[GFN1-xTB (tight binding)] Ga4SbAs2P (P-42m): lowest optical phonon at the zone centre (negative if imaginary) = 53.34 cm⁻¹
[PBE] In3Cu4ScO8 (C2/m): shortest distance from Sc to its first shell of neighbours = 2.143 Å, longest distance from Sc to its first shell of neighbours = 2.149 Å
[PET-OMat-S (machine-learned potential)] CuInO2 (P4mm), at 4 GPa: volume = 12.2 Å³/atom [expt.: CuInO2 (R-3m) at ambient pressure: volume = 13.60 Å³/atom (diffraction)]
[PBEsol] RbCs3ClI3 (R-3m), biaxially strained by -1% in the (10-10) plane: energy relative to the unstrained cell = 0.734 meV/atom, mean in-plane stress, positive in tension = -0.276 GPa
[PBEsol] NaGe5 (P-421m), uniaxial strain ∥ [110]: -2% (remark: doubtful): energy relative to the unstrained cell = 3.691 meV/atom
[PBEsol] BaSrHfTiO6 (Pmm2): lattice constant a = 5.672 Å, lattice constant b = 5.677 Å, lattice constant c = 4.111 Å, density = 6.866 g/cm³, mean distance to the nearest neighbour = 2.105 Å
[r2SCAN] PbSe (lead selenide), sheet, in the SnSe lattice (remark: doubtful: it relaxed to a cell whose proportions differ from the given one's by over 8%; without LO-TO splitting): highest zone-center phonon = 178 cm-1
[PBEsol] RuCoPtSi6 (Imm2): density of states within about 0.2 eV of the Fermi level = 0.372 states/eV per atom
[LDA] Al3AuLa (I4mm), at 6 GPa: volume = 18.9 Å³/atom
[PBEsol] NaLiAs2Se4 (Cm): volume = 22.4 Å³/atom
[PBE+SOC] HfSiC2 (R3m): hole mass (harmonic mean over directions) = 1.270 m_e
[PBEsol0] TaTiV2O8 (Cm), -3% biaxial strain in the (001) plane, other dimensions held: largest spin moment on one atom = 1.204 μB